We ran r2SCAN+U on V4O9 (space group Pbcn) (remark: the magnetic order is undecided) and found that its largest local moment is 0.69 μB, its net magnetization is 0.13 T and its magnetic energy difference ΔE = E_other − E_FM (lowest-energy other order) is 0.0 meV per magnetic atom.
We ran r²SCAN on a (10-10)-oriented hexagonal ScAlO3 surface (space group P63cm) and found that its surface energy σ is 1.46 J m⁻².
When a (110)-oriented cubic Sr3SbI3 surface (space group I4132) is calculated with r²SCAN, the surface energy σ is 0.28 J m⁻².
When trigonal Hf3Zr7TlC9Sb (space group P3m1) is calculated with r²SCAN, the V/N is 14.5 Å3/atom.
When Mg24Pt15Zn10 (space group R3m) is calculated with r²SCAN, the theoretical density is 8.25 g cm⁻³, the energy above the lowest-energy combination of other phases is 45 meV/atom, the E_coh is 3.52 eV atom⁻¹ and the electronic DOS g(E_F) is 0.32 per eV per atom.
When hexagonal NaNbTe2 (space group P63/mmc) is calculated with r2SCAN+rVV10, the shear elastic modulus is 33 GPa and the Young's modulus E is 82 GPa.
When monoclinic Bi2Si2O7 (space group C2/m) is calculated with B3LYP, the computed band gap E_g is 3.86 eV.
When orthorhombic ordered Hg0.25Cd0.75Te0.5Se0.5 (space group Pmn21) is calculated with HSE06, the computed band gap E_g is 1.01 eV.
We ran HSE06 on monoclinic Mg2Al2GeTe3 (space group P21) and found that its V/N is 30.1 Å3/atom.
When X1-Lu2SiO5 is calculated with HSE06, the computed band gap E_g is 6.42 eV. As measured, Lu2SiO5 (C2/c) has an optical gap of 6.6 eV (8 K).
We ran r²SCAN on the (100) surface of Hf2SiN4 (space group Fd-3m) and found that its electron work function is 4.74 eV.
When Li2ZnSe2 (space group Pmn21) is calculated with r2SCAN+rVV10, the net spin moment is 0.00 μB/atom.
We ran r2SCAN+rVV10 on the (100) surface of LiSrCaAlO4 (space group P21) and found that its valence band maximum below the vacuum level is 4.12 eV.
When triclinic RbTeOF5 (space group P1) is calculated with r²SCAN, the V/N is 16.4 Å3/atom.
When orthorhombic ScIn2Te4 (space group Cmmm) is calculated with r²SCAN, the V/N is 32.0 Å3/atom.
We ran r²SCAN on orthorhombic Ta29AsN50 (space group Amm2) and found that its net spin moment is 0.00 μB/atom.
When enargite-type Cu3PS4 is calculated with DD-r2SCANH with spin-orbit coupling, the computed band gap E_g is 2.16 eV.
We ran an optimally tuned hybrid with spin-orbit coupling on tetragonal Ba4Sb2O (space group P4/nmm) and found that its computed band gap E_g is 1.20 eV.
When orthorhombic CsAgPaSbSe2 (space group Cmcm) is calculated with r²SCAN, the formation energy is -1.06 eV atom⁻¹.
We ran r2SCAN+rVV10 on monoclinic Ac4Mg3Ir2 (space group P2/m) and found that its theoretical density is 7.70 g cm⁻³, its E_coh is 4.36 eV atom⁻¹ and its electronic DOS g(E_F) is 0.608 per eV per atom.
When Bi3Ge5BPoO18 (space group P1) is calculated with r2SCANh, the formation energy is -1.66 eV atom⁻¹.
We ran HSE06 with spin-orbit coupling where it matters, over all directions on monoclinic ZnGa4SnSi3O15 (space group P21/m) (carriers: electrons) and found that its average electron effective mass is 0.47 m0.
When trigonal BiTeI (space group P-3m1) is calculated with rev-vdW-DF2, the theoretical density is 6.70 g cm⁻³ and the energy above the lowest-energy combination of other phases is -28 meV/atom. As measured, BiTeI (P3m1) has a density of 6.91 g/cm³.
When rhombohedral Ba(O2)2 (space group R-3m) is calculated with r2SCAN+rVV10, the theoretical density is 4.71 g cm⁻³, the E_coh is 4.03 eV atom⁻¹ and the electronic DOS g(E_F) is 0.201 per eV per atom.
When cubic CsNdTe2 (space group Fd-3m) is calculated with vdW-DF-cx (remark: 4f moments left out), the net spin moment is 0.00 μB/atom.
We ran r²SCAN on monoclinic NaGaSi2O6 (space group C2/c) and found that its shear elastic modulus is 75 GPa and its Young's modulus E is 188 GPa.
We ran r2SCAN+rVV10 on AcCuSb2 (space group I4/mmm) and found that its shear elastic modulus is 26 GPa and its Young's modulus E is 70 GPa.
We ran r²SCAN on TiAs2O7 (space group P21/c) and found that its V/N is 13.7 Å3/atom. In the lab, TiAs2O7 (P21/c) shows a volume of 13.49 Å³/atom (298 K, diffraction).
We ran r2SCANh on Y3TaO7 (space group C2221) and found that its computed minimum vertical gap between the valence and conduction bands is 5.24 eV, its computed fundamental gap including spin–orbit effects is 4.92 eV, its theoretical density is 6.39 g cm⁻³ and its energy above the lowest-energy combination of other phases is -14 meV/atom.
We ran r2SCAN+D4 on Ra4Hg4As (space group P-3m1) and found that its V/N is 41.6 Å3/atom.
When orthorhombic AlN (space group Pbam) is calculated with HSE06, the computed minimum vertical gap between the valence and conduction bands is 5.39 eV. Experiment gives AlN (F-43m) a smallest direct gap of 5.93 eV (film, spectroscopic ellipsometry).
We ran r²SCAN on a (01-12)-oriented rhombohedral Ga2Hf5N3 surface (space group R-3m) and found that its surface energy σ is 1.69 J m⁻².